Calculated properties

GGA-PBEsol gives ScZnInO4 [R3m] a lattice parameter a of 3.401 angstrom, a c-axis lattice parameter of 26.43 angstrom, a density of 5.443 g cm⁻³, a ⟨d_NN⟩ of 2.029 angstrom, a minimum first-shell distance around In of 2.207 angstrom and a longest In bond length in the first coordination shell of 2.234 angstrom.
HSE06@PBE predicts that a sheet of Re3Te2Se2Br (ε_biax = +1% in plane) has an E_vac − E_VBM of 6.34 eV.
GGA-PBE predicts that CuAgO4 [Amm2] has a mean density of states in a window of roughly ±0.2 eV centred on E_F of 0.810 states/eV per atom.
GGA-PBE gives rock-salt tantalum monocarbide [Fm-3m] (remark: without LO-TO splitting) an ω_max(Γ) of 547 1/cm.
GGA-PBE gives AuAg3 [Pmmn] a mean density of states in a window of roughly ±0.2 eV centred on E_F of 0.241 states/eV per atom.
r²SCAN predicts that AgPtRu2 [P3m1] (+1.5% isotropic strain within the (0001) plane) has a strain along the (0001) plane normal of -1.100 %.
GFN1-xTB (tight binding) predicts that Ge [Cmcm] has an atomic volume of 26.0 A^3/atom. Experiment gives Ge (Fd-3m) a volume of 22.64 Å³/atom (298 K, diffraction).
GGA-PBEsol gives VScPb2O6 [Amm2] (with the lattice vectors of Pb2ScNbO6) a theoretical direct gap E_g,dir of 2.345 eV.
DFT-LDA gives Cd3PbSe4 [Cm] a minimum first-shell distance around Cd of 2.565 angstrom and a longest Cd bond length in the first coordination shell of 2.793 angstrom.
GGA-PBE gives Mn3Fe2 [I4/mmm] (remark: not the ground state) a mean density of states in a window of roughly ±0.2 eV centred on E_F of 1.229 states/eV per atom, a DOS spin polarization near E_F of 49.16 % and a highest spin moment of any atom of 2.086 μB.
GGA-PBEsol predicts that GeSi3O8 [C2] (-2.4% uniaxial strain along [010]) has a theoretical bandgap of 4.78 eV.
PBE0@PBE gives Ga2S3 [P61] (at 2 GPa) a theoretical bandgap of 3.78 eV. In experiments on Ga2S3 (Cc) at ambient pressure, the band gap is 3.2 eV.